compound, symmetry, case, theory, result, lab value
vanadium(III) fluoride (VF3), P2_1/c, -, r2SCAN meta-GGA, largest atomic moment 1.52 μB; magnetisation 0.47 T; lead of parallel spins over the best other order 10 meV per magnetic atom, -
Ca1 O4 Y2, Cmc2_1, -, r2SCAN meta-GGA, formation energy -3.61 eV per atom, -
potassium hexachlororuthenate(IV) (K2RuCl6), Fm-3m, -, DFT (PBE), computed band gap 0.00 eV, -
K1 O4 Sc1 Sn1, Pm, -, r2SCAN meta-GGA, density 4.02 g/cm³; energy above competing phases 46 meV/atom; cohesive energy 5.31 eV/atom, -
La2 Zn7, Cmcm, -, DFT (PBE), density 6.88 g/cm³; energy above competing phases 54 meV/atom; cohesive energy 2.09 eV/atom; states at Fermi level 0.48 per eV per atom, -
ordered Sr0.75Ca0.25F2, Pm-3m, -, DFT (PBE), net magnetic moment 0.00 μB per atom, -
Ca2MgP2, Cmc21, -, HSE06 hybrid DFT, formation energy -1.17 eV per atom, -
sodium manganese dioxide (NaMnO2), Pnnm, -, r2SCAN+U+rVV10, volume 11.1 Å³ per atom, NaMnO2 (C2/m): volume 10.70 Å³/atom (diffraction)
Cr1 Ni1 P2, P2_1/m, -, r2SCAN meta-GGA, net magnetic moment 0.00 μB per atom, -
Cs1 K1 Pt1, Pnma, -, r2SCAN meta-GGA, volume 35.7 Å³ per atom, -
Cu1 La1 S2, P2_1/c, -, DD-r2SCANH with spin-orbit coupling, excess of the least direct gap over the band gap by DD-r2SCANH 0.00 eV, -
B6 Cr2 Gd1, Immm, -, DFT (PBE), volume 9.2 Å³ per atom, -
manganese molybdate (MnMoO4), F-43m, -, DFT (PBE), formation energy -1.87 eV per atom, "MnMoO4 (C2/m): formation enthalpy -284.8 kcal/mol, or -2.058 eV/atom (298 K, solution calorimetry)"
B2 Co3 Si1 Ti3, P-62m, -, r2SCAN meta-GGA, density 6.21 g/cm³; energy above competing phases 104 meV/atom; cohesive energy 5.69 eV/atom; states at Fermi level 0.52 per eV per atom, -
Be2 O7 Si1 Y2, P-42_1m, -, r2SCAN meta-GGA, net magnetic moment 0.00 μB per atom, -
Na4MnOF4, P3m1, -, r2SCAN+U, net magnetic moment 0.00 μB per atom, -
Cl6 Cr1 Cs2 Sn1, C2/c, -, r2SCAN+U+rVV10, volume 31.3 Å³ per atom, -
LaCu3Ni4O12, Im-3, -, r2SCAN meta-GGA, net magnetic moment 0.20 μB per atom, -
1T-vanadium diiodide, -, -, HSE06 hybrid DFT, computed band gap 3.82 eV, -
silver selenide (Ag2Se), R-3, -, HSE06 hybrid DFT, computed least direct gap 2.71 eV, Ag2Se (P212121): band gap 0.2 eV (polycrystal)
Bi1 Cl3 P8, Cm, -, r2SCAN+rVV10, volume 26.2 Å³ per atom, -
As1 K2 O6 V1, C2, -, r2SCAN meta-GGA, volume 16.7 Å³ per atom, -
RbTiF5, Imma, -, r2SCAN+U, density 3.29 g/cm³; energy above competing phases 7 meV/atom, -
Be4 N5 Re1, Cc, compare: mixture, RPBE, volume in RPBE 8.92 Å³ per atom; formation energy in RPBE -0.504 eV per atom, -